First-principles data

Q: What does HSE06@PBE give for GeSiN$_2$O in Cc?
A: The calculated minimum direct energy gap is 5.499 eV.

Task: estimate the PBE0@PBE result for ordered Na$_{0.5}$Li$_{0.5}$Ta$_{0.5}$Nb$_{0.5}$O$_3$ in R3 (under biaxial strain of +1% in the (10$\bar{1}$0) plane).
Answer: calculated minimum direct energy gap 5.754 eV

Q: What does HSE06@PBE give for SnGeO$_3$ in R32?
A: The calculated minimum direct energy gap is 1.419 eV.

Task: estimate the PBE0@PBE result for CuAu-ordered Ga2AsP in P-4m2 (+1% biaxial strain in the (001) plane).
Answer: calculated minimum direct energy gap 2.087 eV
In the lab, GaP0.5As0.5 (alloy, F-43m) shows a smallest direct gap of 2.04 eV (polycrystal, 1e+17 carriers per cm³, 300 K, electroreflectance).

Q: What does PBEsol give for wurtzite aluminium antimonide (under biaxial strain of -2% in the (10$\bar{1}$0) plane)?
A: The calculated minimum direct energy gap is 0.781 eV.
As measured, unstrained AlSb (phase not stated) has a smallest direct gap of 2.3 eV (298 K, at zone centre).

Task: estimate the GW (G₀W₀@PBEsol) result for anatase-type SnO2 in I41/amd.
Answer: calculated minimum direct energy gap 3.068 eV
Experiment gives SnO2 (rutile, P42/mnm) a band gap of 3.54 eV (298 K, direct).

Q: What does HSE06 give for a nanosheet of zirconium(IV) selenide (ZrSe$_2$) (lattice fixed to that of SnSe$_2$)?
A: The calculated minimum direct energy gap is 1.975 eV.

Q: What does PBEsol give for LiO3Cl in Pnma?
A: The calculated minimum direct energy gap is 4.835 eV.

Q: What does HSE06 give for CrO3 in Ama2?
A: The calculated minimum direct energy gap is 3.231 eV.
As measured, it has a band gap of 2.0 eV.

Task: estimate the PBEsol0 result for zinc magnesium tungsten oxide (Zn$_2$MgWO$_6$) in I4/m.
Answer: calculated minimum direct energy gap 3.732 eV

Q: What does PBE+D3(BJ) give for hafnium platinum selenide (HfPtSe$_4$) in P2/m (remark: doubtful: the gap is so narrow that the bands may be crossed or inverted)?
A: The calculated minimum direct energy gap is 0.567 eV.

Task: estimate the HSE06@PBE result for rubidium lead oxide (Rb$_2$PbO$_3$) in Cmcm.
Answer: calculated minimum direct energy gap 2.812 eV

Q: What does r2SCAN give for barium silver arsenide (BaAgAs) in P6$_3$/mmc (under biaxial strain of -1.5% in the (10$\bar{1}$0) plane)?
A: The calculated minimum direct energy gap is 0.344 eV.

Q: What does HSE06@PBE give for MoSTe in R3m?
A: The calculated minimum direct energy gap is 2.038 eV.

Task: estimate the RPBE result for a sheet of PtSe2 (+2% biaxial strain in its plane).
Answer: calculated minimum direct energy gap 1.294 eV

Q: What does HSE06@PBE give for ordered WS$_{1.75}$Se$_{0.25}$ in P3m1 (uniaxial strain ∥ [11$\bar{2}$0]: -2%)?
A: The calculated minimum direct energy gap is 1.974 eV.

Q: What does HSE06@PBE give for hexagonal lanthanum trichloride?
A: The calculated minimum direct energy gap is 6.744 eV.
In experiments on LaCl3 (P63/m), the band gap is 7.0 eV.

Task: estimate the SCAN result for Al4P2AsSb in P-42m.
Answer: calculated minimum direct energy gap 0.860 eV

Q: What does PBE0@PBE give for HfZrO4 in Cmmm?
A: The calculated minimum direct energy gap is 6.473 eV.

Task: estimate the HSE06 result for ordered Ta$_{1.5}$Nb$_{0.5}$O$_5$ in Amm2.
Answer: calculated minimum direct energy gap 4.268 eV

Q: What does HSE06@PBE give for BaSrZr2O6 in P4/mmm (-0.8% biaxial strain in the (110) plane)?
A: The calculated minimum direct energy gap is 5.348 eV.

Q: What does PBEsol give for BaTiO3 in Amm2 (-2.4% uniaxial strain along [100])?
A: The calculated minimum direct energy gap is 3.154 eV.
In experiments on unstrained BaTiO3 (tetragonal, P4mm), the smallest direct gap is 3.13 eV (single crystal, 298 K, from k^2 extrapolation, optical absorption edge).

Task: estimate the HSE06@PBE result for MgSbF$_5$ in P2$_1$/c.
Answer: calculated minimum direct energy gap 5.548 eV

Task: estimate the HSE06 result for ordered CdSe$_{0.5}$Te$_{0.5}$ in P3m1 (under biaxial strain of +0.8% in the (0001) plane).
Answer: calculated minimum direct energy gap 1.162 eV

Q: What does HSE06@PBE give for cesium lutetium silver iodide (Cs$_2$LuAgI$_6$) in Fm$\bar{3}$m (shear strain of +1.5% between the [110] and [001] directions)?
A: The calculated minimum direct energy gap is 3.235 eV.

Q: What does B3LYP give for zincblende boron monoarsenide?
A: The calculated minimum direct energy gap is 4.710 eV.
When it is measured, the smallest direct gap is 4.12 eV (298 K, ellipsometry).

Task: estimate the PBEsol0 result for yttrium scandium indium nitride (YSc$_2$In$_2$N$_5$) in Imm2.
Answer: calculated minimum direct energy gap 2.704 eV

Q: What does r2SCAN+D3(BJ)-ATM give for strontium titanium tin oxide (Sr$_2$TiSnO$_6$) in Pmm2?
A: The calculated minimum direct energy gap is 3.229 eV.

Task: estimate the r2SCAN result for MgSnO3 in Pnma.
Answer: calculated minimum direct energy gap 3.014 eV

Task: estimate the HSE06@PBE result for a sheet of WMoSe4 (on the lattice of WMoS4).
Answer: calculated minimum direct energy gap 1.900 eV

Task: estimate the HSE06 result for BaH2 in Pnma.
Answer: calculated minimum direct energy gap 4.379 eV

Task: estimate the GW (G₀W₀@LDA) result for B1 sodium iodide.
Answer: calculated minimum direct energy gap 5.565 eV
Measurements on NaI (Fm-3m) find a band gap of 5.9 eV (at an uncertain temperature).